Simulation summary

NaYTeSe (P2_1/m, No. 11)
functional: HSE06
computed band gap Eg: 2.0 eV

gamma-CsPbI3 (Pnma, No. 62)
functional: r²SCAN
magnetization M: 0.0 μB per atom

Cs3BiF6 (P2_1/c, No. 14)
functional: PBE
mean atomic volume: 26 Å³ per atom

SnSe9 (C2, No. 5)
functional: PBE
magnetization M: 0.0 μB per atom

Sr3Bi2Co2O9 (Imm2, No. 44)
functional: r²SCAN
magnetization M: 0.0 μB per atom

GdCuGa3 (I4mm, No. 107)
functional: r²SCAN
mean atomic volume: 18 Å³ per atom
observed: volume 17.87 Å³/atom (293 K, diffraction)

K3AcBr6 (C2/m, No. 12)
functional: r2SCAN0
formation energy from the elements: -2.2 eV/atom

Li10Ir4Ga5 (R-3m, No. 166)
functional: r²SCAN
mean atomic volume: 13 Å³ per atom

Tm(OH)2Cl (P2_1/m, No. 11)
functional: optB86b-vdW
formation energy from the elements: -2.3 eV/atom

Li3FePdO5 (Cm, No. 8)
functional: a learned potential, which relaxed it where DFT didn't
V (MLIP-relaxed): 8.94 Å³ per atom
MLIP formation energy of the MLIP-relaxed structure: -1.596 eV/atom
energy above hull (E_hull) from relaxation with only a machine learning interatomic potential: 80 meV atom⁻¹

PdTiTeO6 (P312)
functional: r²SCAN
mean atomic volume: 12 Å³ per atom

NaMnAlAs2 (I-4m2)
functional: r²SCAN
magnetization M: 0.0 μB per atom

Ti2NbO3 (P-62m, No. 189)
functional: r²SCAN
formation energy from the elements: -2.5 eV/atom

MgSiF6 (I4/m, No. 87)
functional: r²SCAN
computed smallest valence-to-conduction band separation at the same k-point: 8.63 eV

ilmenite-type MgSnO3 (R-3)
functional: r²SCAN
crystal density: 5.62 g/cc
ΔE vs. competing phases: 2 meV atom⁻¹
atomization energy per atom: 5.01 eV/atom

Lu13Ni5 (Immm, No. 71)
functional: r²SCAN
maximum local magnetic moment: 0.26 μB
saturation magnetic polarisation Js: 0.03 T
magnitude of the spin polarisation P at the Fermi energy: 10 %
min(E_non-FM) − EFM: 8.4 meV per magnetic atom

TlMoO4 (I4_1/a, No. 88)
functional: HSEsol
formation energy from the elements: -1.5 eV/atom

BaReO4Cl (Pmn2_1, No. 31)
functional: r2SCAN+rVV10
shear modulus of elasticity: 20 GPa
E: 53 GPa

Mg2Tl (Cmcm, No. 63)
functional: r²SCAN
formation energy from the elements: 0.0 eV/atom

Zr(HPO3)2 (P-3m1, No. 164)
functional: r2SCAN+rVV10
crystal density: 3.08 g/cc
ΔE vs. competing phases: -19 meV atom⁻¹
atomization energy per atom: 5.50 eV/atom

LaGdN2 (R-3m, No. 166)
functional: r²SCAN
K0: 143 GPa

Rh2O3(II)-type Al2O3
functional: HSE06
computed band gap Eg: 7.5 eV
observed: Al2O3 (phase not stated): band gap 8.85 eV (perpendicular orientation)

full-Heusler Ru2TiGe, temperature: 900, doping: 20
functional: r²SCAN
computed bandgap including spin-orbit coupling (negative if the bands overlap): 0.06 eV

K3U4O13 (I4mm, No. 107)
functional: r2SCAN+U
crystal density: 6.98 g/cc
ΔE vs. competing phases: 128 meV atom⁻¹